Calculations on ScCr(BO3)2 in R-3 (double counting: following, kelvin: 600) with PBEsol+DMFT at 600 K, paramagnetic yield a computed energy gap of the paramagnetic state from dynamical mean-field theory of 2.9 eV, a DMFT long-time local moment along one axis in the paramagnetic state, maximum over sites of 3.0 Bohr magnetons and a maximum root-mean-square z component of the instantaneous local moment in DMFT of 3.10 Bohr magnetons.
With r²SCAN, we obtain for ScCo3C in Pm-3m (no spin) a shear elastic modulus of 105 GPa and a Young's modulus of 273 GPa.
Experimentally, OsPS (P21/c) has a density of 9.24 g/cm³ (arsenopyrite type, 298 K, X-ray density). With r²SCAN, we obtain for OsPS in No. 14 a calculated density of 9.23 g/cm³, a formation energy with respect to competing phases of 74 meV atom⁻¹ and a crystal binding energy relative to isolated atoms of 5.39 eV/atom.
Calculations on Co₅ZnAl₄ in No. 12 with r²SCAN yield a calculated density of 6.89 g/cm³, a formation energy with respect to competing phases of 31 meV atom⁻¹, a crystal binding energy relative to isolated atoms of 4.35 eV/atom and an electronic DOS g(E_F) of 0.22 per eV per atom.
Calculations on Fe₂NCl in No. 33 with r2SCAN+rVV10 yield a cell volume per atom of 15.3 Å3/atom.
With r²SCAN, we obtain for CaPbTi₂O₆ in No. 146 a cell volume per atom of 11.9 Å3/atom.
Calculations on GdB₂C₂ in No. 127 with r²SCAN yield a maximum on-site magnetic moment of 6.97 Bohr magnetons, a volume magnetization μ_0M of 0.00 T, an abs(P(E_F)) of 0.0 % and a min(E_non-FM) − E_FM of -6 meV per magnetic atom.
Calculations on Ba₂Ce₂Mg₂N₅ in No. 164 with GGA-PBEsol yield a calculated density of 6.19 g/cm³ and an electronic DOS g(E_F) of 0.62 per eV per atom.
Calculations on Tl2Hg3Te4 in C2/c with r2SCAN+rVV10 yield a shear elastic modulus of 13 GPa and a Young's modulus of 32 GPa.
Calculations on CsNaGeF₆ in No. 186 with r2SCANh yield a magnetic moment of 0.00 μ_B/atom.
Calculations on Ti₂GeO₆ in No. 12 with HSE yield a computed min. direct gap of 3.91 eV, a calculated density of 4.65 g/cm³ and a formation energy with respect to competing phases of 49 meV atom⁻¹.
Calculations on (NH4)2V2HCl5 in Pm with r2SCAN+rVV10 yield a cell volume per atom of 12.9 Å3/atom.
With vdW-DF3-opt2, we obtain for As₂SeS₂ in No. 36 a cell volume per atom of 25.1 Å3/atom.
With r2SCAN+rVV10, we obtain for vacancy-ordered double perovskite Rb₂TeI₆ in No. 128 a cell volume per atom of 42.6 Å3/atom.
Calculations on RaAl₂O₄ in No. 82 with HSE yield a ΔH_f of -3.08 eV/atom.
As measured, PbI2 (CdI2 type, P-3m1) has a formation enthalpy of -41.85 kcal/mol, or -0.6049 eV/atom (298 K). Calculations on PbI₂ in No. 14 with r2SCAN+rVV10 yield a ΔH_f of -0.71 eV/atom.
Calculations on Si₂I₂Br₃ in No. 2 with HSE yield a computed band gap E_g of 3.18 eV.
With r2SCAN+U, we obtain for CuMnO₂ in No. 15 a magnetic moment of 0.00 μ_B/atom.
Calculations on SrMo₂O₄ in No. 141 with r2SCAN+U yield a cell volume per atom of 14.5 Å3/atom.
With r²SCAN, we obtain for Na₂BeSnS₄ in No. 82 a computed min. direct gap of 2.90 eV.
With GGA-PBE, we obtain for ZrNCl3 in Immm a cell volume per atom of 33.0 Å3/atom.
Experimentally, LiGaSe2 (Pna21) has a band gap of 3.34 eV (single crystal, 298 K). With HSE, we obtain for LiGaSe₂ in No. 26 a computed band gap E_g of 2.34 eV.
With r2SCAN+D4, we obtain for H4POCl in P1 a calculated density of 1.53 g/cm³ and a formation energy with respect to competing phases of 126 meV atom⁻¹.
Calculations on VReBr₆ in No. 84 with r2SCAN+U+rVV10 yield a calculated density of 5.17 g/cm³ and a formation energy with respect to competing phases of 29 meV atom⁻¹.
With r2SCAN+U, we obtain for Li2CrO4 in Fd-3m a magnetic moment of 0.00 μ_B/atom.
When HfO2 (monoclinic, P21/c) is measured, the cohesive energy is 7.6959 eV per atom (0 K). When HfO2 (phase not stated) is measured, the density is 10.108 g/cm³ (X-ray diffraction). With GGA-PBE, we obtain for HfO₂ in No. 194 a calculated density of 10.92 g/cm³, a formation energy with respect to competing phases of 635 meV atom⁻¹ and a crystal binding energy relative to isolated atoms of 7.05 eV/atom.
Calculations on Mn(BF4)F2 in P21 with r2SCAN+U+rVV10 (remark: the magnetic order is undecided) yield a maximum on-site magnetic moment of 3.27 Bohr magnetons, a volume magnetization μ_0M of 0.51 T and a min(E_non-FM) − E_FM of 0.0 meV per magnetic atom.
Calculations on TlVCl₃ in No. 194 with HSE yield a computed min. direct gap of 3.41 eV and a calculated density of 4.56 g/cm³.
Calculations on MnTiF₇ in No. 74 with r2SCAN+U yield a cell volume per atom of 14.4 Å3/atom.
With r²SCAN, we obtain for Hg₃MnSe₄ in No. 31 a calculated density of 7.11 g/cm³, a formation energy with respect to competing phases of 14 meV atom⁻¹, a crystal binding energy relative to isolated atoms of 2.26 eV/atom and an electronic DOS g(E_F) of 0.00 per eV per atom.
With r²SCAN, we obtain for YGaAl in No. 62 a cell volume per atom of 20.5 Å3/atom.
Experiment gives Tl2Te3 (C2/c) a band gap of 0.7 eV (single crystal, conductivity and Hall effect). Experiment gives Tl2Te3 (monoclinic, Cc) a density of 7.988 g/cm³ (X-ray density, X-ray diffraction). Calculations on Tl₂Te₃ in No. 15 with HSEsol yield a computed min. direct gap of 1.03 eV, a calculated density of 8.12 g/cm³ and a formation energy with respect to competing phases of -6 meV atom⁻¹.